First-principles data

PdSn4 (Ccce) (-2.25% biaxial strain in the (100) plane) was studied in DFT (PBE), where its calculated bandgap equals 0.0 eV.

A sheet of GeSSeSn was studied in HSEsol, where its calculated bandgap equals 1.2 eV.

rhombohedral GeSi₄ (R3̄m) was studied in DFT (PBEsol), where its calculated bandgap equals 0.4 eV. When Si0.8Ge0.2 (alloy, amorphous) is measured, the optical gap is 1.62 eV (film, hydrogenated (a-Si1-xGex:H), glow discharge).

rhombohedral BiSbSe₂Te (R3m) was studied in GW (G0W0@PBE), where its calculated bandgap equals 0.6 eV. Experiment gives BiSbSe2Te (alloy, R-3m) a band gap of 0.26 eV (5 K, onset of infrared transmittance).

Within DFT (PBEsol), α-N₄Si₃ (under biaxial strain of +1.5% in the (0001) plane) is found to have a calculated bandgap of 4.4 eV. Measurements on unstrained N4Si3 (P31c) find an optical gap of 5.6 eV (powder, diffuse reflectance edge).

Within GW (G0W0@PBE), h-BN (P63/mmc) (-1% uniaxial strain along [1-100]) is found to have a calculated bandgap of 5.1 eV. Experiment gives unstrained BN (h-BN, P63/mmc) a band gap of 6.1 eV.

orthorhombic LiNa₃S₄Zn₂ (Imm2) (+2.4% strain along the [100] axis, no transverse cell relaxation) was studied in LAK, where its calculated bandgap equals 2.5 eV.

monoclinic Mg₂NbO₆Y (Cc) was studied in r2SCAN meta-GGA, where its calculated bandgap equals 3.9 eV.

Within HSE06+D3(BJ), trigonal AsIn₃P₂ (P3m1) is found to have a calculated bandgap of 1.0 eV.

Within HSE03, rhombohedral Cr2S3 (R-3) is found to have a calculated bandgap of 1.1 eV. In the lab, it shows a band gap of 0.98 eV (powder, UV-Vis absorption).

Within DFT (PBE), monoclinic HfO₄Ti (Pc) (under biaxial strain of +1% in the (001) plane) (remark: doubtful: the k-points may have missed a band edge, or a crossing of bands) is found to have a calculated bandgap of 2.8 eV. Measurements on HfO4Ti (orthorhombic, Pbcn) find an optical gap of 3.42 eV (film, annealed, indirect allowed transition, XPS Hf:Ti 0.38:0.62, optical absorption).

hexagonal OZn (P6₃mc) was studied in WC, where its calculated bandgap equals 0.6 eV. Experiment gives OZn (phase not stated) a band gap of 3.2 eV (probably optical gap).